{"formula": "PbBr2", "sg": "R-3m", "case": "started as R-3m (form 2)", "lab value": "PbBr2 (Pnma): band gap = 4.23 eV (from exciton spectrum)", "xc": "LDA", "calculated band gap [eV]": 2.25}
{"formula": "WC-type NbN", "sg": "P-6m2", "lab value": "NbN (hexagonal epsilon-NbN, P63/mmc): bulk modulus = 373.3 GPa (ceramic, 300 K, ultrasonic interferometry)", "xc": "GGA-PBE", "B_0 [GPa]": 315}
{"formula": "EuNi2As2", "sg": "I4/mmm", "case": "+0.8% biaxial strain in the (001) plane", "xc": "SevenNet-l3i5 (machine-learned potential)", "strain energy per atom [meV atom⁻¹]": 0.630, "mean in-plane stress (negative in compression) [GPa]": 0.757}
{"formula": "AgGaSSe", "case": "isolated sheet", "xc": "BLYP", "electronic density of states near the Fermi level (within about 0.2 eV) [states/eV per atom]": 0.743}
{"formula": "tetragonal ordered Hf0.75Zr0.25O2", "sg": "P-42m", "case": "-0.5% biaxial strain in the (001) plane", "xc": "PET-MAD-S 1.6 (machine-learned potential)", "cell volume per atom [A^3/atom]": 11.1}
{"formula": "CdZnO2", "sg": "R3m", "case": "-1.5% biaxial strain in the (10-10) plane", "xc": "r²SCAN", "strain energy per atom [meV atom⁻¹]": 2.909, "mean in-plane stress (negative in compression) [GPa]": -2.213}
{"formula": "half-Heusler ErNiSb", "case": "-2.25% biaxial strain in the (001) plane, other dimensions held", "xc": "r²SCAN", "net spin moment [μ_B/atom]": 1.00}
{"formula": "CrFe2Co", "sg": "I4/mmm", "xc": "MACE-MPA-0 (machine-learned potential)", "Hill shear modulus [GPa]": 52.58, "Young's modulus E in the Hill approximation [GPa]": 136.9, "Poisson's ratio (Hill)": 0.302, "longitudinal sound velocity v_l (polycrystalline) [km s⁻¹]": 4.720, "v_t (polycrystal) [km s⁻¹]": 2.515, "θ_D from elastic constants [K]": 374.8}
{"formula": "trigonal SnC", "sg": "P3m1", "xc": "GGA-PBE", "formation energy from the elements [eV/atom]": 0.75}
{"formula": "MgAl2Se4", "case": "isolated sheet", "xc": "GGA-PBEsol", "average in-plane Young's modulus of the sheet [N/m]": 92.50}
{"formula": "quartz-type BPO4", "sg": "P3121", "lab value": "volume = 9.48 Å³/atom (diffraction)", "xc": "SevenNet-0 (machine-learned potential)", "cell volume per atom [A^3/atom]": 10.0}
{"formula": "rhombohedral LiScTe2", "sg": "R-3m", "xc": "GGA-PBEsol", "D_calc [g/cm3]": 5.103, "average nearest-neighbour interatomic distance [Å]": 2.915, "lattice parameter a [Å]": 4.099, "lattice parameter c [Å]": 20.60, "average distance from the Sc site to its 6 nearest neighbors [Å]": 2.907}
{"formula": "rhombohedral MgSiO3", "sg": "R32", "lab value": "MgSiO3 (enstatite, Pbca): band gap = 8.8 eV (300 K, normal-incidence specular reflectance)", "xc": "HSE06@PBE", "calculated band gap [eV]": 7.10}
{"formula": "tetragonal ordered Cd0.2Hg0.8Se", "sg": "I-4m2", "xc": "GGA-PBE", "D_calc [g/cm3]": 7.100, "average nearest-neighbour interatomic distance [Å]": 2.707, "lattice parameter a [Å]": 4.432, "lattice parameter c [Å]": 31.19, "average distance from the Se site to its 4 nearest neighbors [Å]": 2.710}
{"formula": "ScCu2InO4", "sg": "P-3m1", "case": "+3% biaxial strain in the (0001) plane, other dimensions held", "xc": "r²SCAN", "remark": "doubtful", "strain energy per atom [meV atom⁻¹]": 18.63}
{"formula": "trigonal ordered PtS1.5Se0.5", "sg": "P3m1", "xc": "MACE-MPA-0+D3(BJ) (machine-learned potential)", "formation energy from the elements [eV/atom]": -0.42}